r2SCAN+D3(BJ) gives C$_{16}$H$_4$Cl$_4$N$_4$ (P$\bar{1}$, no. 2) (under an applied pressure of 1.5 GPa) (remark: doubtful) a harmonic average of the effective mass of holes over crystal directions of 1.478 m0.

r2SCAN+D3(BJ) predicts that C$_{20}$H$_{12}$Cl$_2$N$_4$O$_4$ (Cc, no. 9) has a calculated lowest direct band-gap energy E$_{dir}$ of 1.579 eV.

LDA (VWN) predicts that Zn$_2$InSb$_2$ (I4/mmm, no. 139) (-2.4% equibiaxial strain in (110)) has a calculated band gap E$_g$ of 0.00 eV.

QSGW gives K$_2$MgCl$_2$I$_2$ (I4/mmm, no. 139) (under an applied pressure of 2 GPa) a calculated lowest direct band-gap energy E$_{dir}$ of 7.066 eV and a 50th-percentile optical transition energy of 11.49 eV.

HSE gives Fe$_2$TlTe$_3$ (Cmcm, no. 63) (90° spiral spin structure) a net spin moment of 0.00 μB per atom.

rev-vdW-DF2 gives AsCu$_3$ (Pm$\bar{3}$m, no. 221) a density of states within about 0.2 eV of the Fermi energy of 0.296 states/eV per atom.

r²SCAN gives Ni$_2$VSi (Pmc2$_1$, no. 26) a crystal density of 6.991 g/cm^3, a mean NN distance of 2.303 Å, a cell length a of 3.820 Å, a cell parameter along the b axis of 5.436 Å, a c of 4.493 Å and an average of the 6 shortest interatomic distances from the V site of 2.526 Å.

GGA-PBEsol gives PbHfS3 (R3c) a V/N of 23.3 A^3/atom. Measurements on PbHfS3 (Pnma) find a volume of 23.40 Å³/atom (diffraction).

SevenNet-l3i5 (machine-learned potential) predicts that CaCuO$_2$ (Cmmm, no. 65) has a V/N of 12.1 A^3/atom.

HSE gives Ag$_2$AlGaO$_4$ (R$\bar{3}$m, no. 166) a V/N of 11.5 A^3/atom.

SevenNet-l3i5 (machine-learned potential) gives Y$_4$FeNi$_3$ (I4/mmm, no. 139) a min. optical phonon freq. at Γ (imag. as negative) of 33.20 1/cm.

SOGGA11 gives Co4CuIn3 (P3m1) a net spin moment of 0.69 μB per atom.